Compound	Space group	Case	Method	Remark	Result	measured
Ga2PAs	Cm	+2% biaxial strain in the (010) plane	GFN1-xTB (tight binding)	-	V/N 23.8 Å3/atom	-
cubic Ba2RuCoO6	Fm-3m, cubic	-	MACE-MPA-0 (machine-learned potential)	-	speed of sound (longitudinal, polycrystalline) 5.075 km s⁻¹; isotropic aggregate VS 2.401 km s⁻¹; Debye temperature from elastic constants 337.7 K	-
tetragonal In2Cu2BiSb	P-4m2, tetragonal	at 4 GPa	LDA	doubtful: the k-mesh, or the interpolation on it, may be too coarse	density of states within about 0.2 eV of the Fermi energy 0.461 states/eV per atom	-
Na2TaBr6	Fm-3m	-	PBEsol	-	density of states within about 0.2 eV of the Fermi energy 0.789 states/eV per atom	-
tetragonal Nb6MoPd	I4/mmm, tetragonal	-1.5% biaxial strain in the (110) plane	SOGGA	-	density of states within about 0.2 eV of the Fermi energy 0.776 states/eV per atom	-
monoclinic Sc3Ni4Zn2	C2/m, monoclinic	-	HSE06	-	density of states within about 0.2 eV of the Fermi energy 0.375 states/eV per atom	-
tetragonal Ba2WCuO6	I4/mmm, tetragonal	-	r²SCAN	-	largest atomic spin magnetic moment 0.692 μB	-
tetragonal CrNi8	I4/mmm, tetragonal	-	PET-OMat-S (machine-learned potential)	-	formation enthalpy -0.01 eV/atom	-
trigonal Zr2N2Te	P-3m1, trigonal	-	HSE06	-	density of states within about 0.2 eV of the Fermi energy 0.075 states/eV per atom	-
B2 YbZn	Pm-3m, cubic	-	rVV10	-	V/N 22.9 Å3/atom	volume 23.90 Å³/atom (diffraction)
In4C2SSe	I-4	-	HSE06	-	theoretical lowest direct band-gap energy E_dir 1.307 eV; harmonic mean of the directional hole effective masses 0.223 m_0	-
Ca2TaO3	Immm	at 12 GPa	r²SCAN	-	density of states within about 0.2 eV of the Fermi energy 0.355 states/eV per atom	-
K2CuAuI6	I4/mmm	-	PBEsol	without LO-TO splitting	highest phonon wavenumber at q = 0 (without LO–TO splitting) 251 cm^-1	-
LaAu4Cd3	P4/mmm	-	PET-OMat-S (machine-learned potential)	-	formation enthalpy -0.32 eV/atom	-
triclinic ZnTl3AsSe4	P1, triclinic	+1% biaxial strain in the (001) plane, other dimensions held	r²SCAN	-	theoretical lowest direct band-gap energy E_dir 0.367 eV	-
tetragonal CaRu2BPb2	P4/mmm, tetragonal	on the lattice of CaRu2BGe2	MVS	-	density of states within about 0.2 eV of the Fermi energy 0.358 states/eV per atom	-
tetragonal BaLaS2F	P4/nmm, tetragonal	-	r²SCAN	-	V/N 26.1 Å3/atom	-
cubic cesium hexafluorostannate	Fm-3m, cubic	-	HSE06@PBE	-	theoretical lowest direct band-gap energy E_dir 8.062 eV	-
Y3TaO7	Cmcm	-	HSE06	-	theoretical bandgap 5.07 eV	-
rhombohedral BeZn4S3Se2	R3m, rhombohedral	-	MACE-MPA-0 (machine-learned potential)	-	incompressibility 66 GPa	-
triclinic C14H4F6N4	P-1, triclinic	-	r²SCAN+D3(BJ)	-	GH 4.69 GPa; Young's modulus E in the Hill approximation 12.46 GPa; Poisson's ratio (Hill) 0.328	-
tetragonal Fe4Pt5Ni	P4/mmm, tetragonal	at 1.5 GPa	r²SCAN	-	net magnetic moment μ 1.54 μB/atom	-
monoclinic Ni3Fe2Co3	Pm, monoclinic	-	SevenNet-l3i5 (machine-learned potential)	-	V/N 10.6 Å3/atom	-
rhombohedral Pt2NiAl3	R3m, rhombohedral	-	HSE06	-	density of states within about 0.2 eV of the Fermi energy 0.350 states/eV per atom	-
monoclinic CaV3O8	C2/m, monoclinic	-	HSE06	-	largest atomic spin magnetic moment 0.939 μB	-
trigonal Rb2CuNiCl6	P-3m1, trigonal	-	PBEsol	-	net magnetic moment μ 0.20 μB/atom	-
B11 TiAu	P4/nmm	+1.6% uniaxial strain along [001], other dimensions held	LDA	-	density of states within about 0.2 eV of the Fermi energy 0.505 states/eV per atom; mean Fermi speed 4.084 10⁵ m/s; energy difference ΔE with respect to the unstrained lattice 2.035 meV atom⁻¹; uniaxial tensile stress (negative in compression) 3.640 GPa	-
tetragonal MoPt5Cu4	P4/mmm, tetragonal	-2% biaxial strain in the (001) plane	EAM (force field)	-	V/N 13.3 Å3/atom	-
orthorhombic TaTi2C	Cmmm, orthorhombic	-	PET-OMat-S (machine-learned potential)	-	GH 87.20 GPa; Young's modulus E in the Hill approximation 220.2 GPa; Poisson's ratio (Hill) 0.263; speed of sound (longitudinal, polycrystalline) 5.726 km s⁻¹; isotropic aggregate VS 3.248 km s⁻¹; Debye temperature from elastic constants 440.9 K	-
orthorhombic Ta4MnRu	Pmmn, orthorhombic	-	PBEsol	-	density of states within about 0.4 eV of the Fermi energy 0.634 states/eV per atom	-
triclinic Na2H16SO12	P-1, triclinic	+2.25% biaxial strain in the (001) plane	HSE06+D3	-	theoretical lowest direct band-gap energy E_dir 7.021 eV	-
monoclinic U2CoS5	C2/c, monoclinic	+4.5% biaxial strain in the (001) plane	MS-PBEl	-	net magnetic moment μ 0.62 μB/atom	-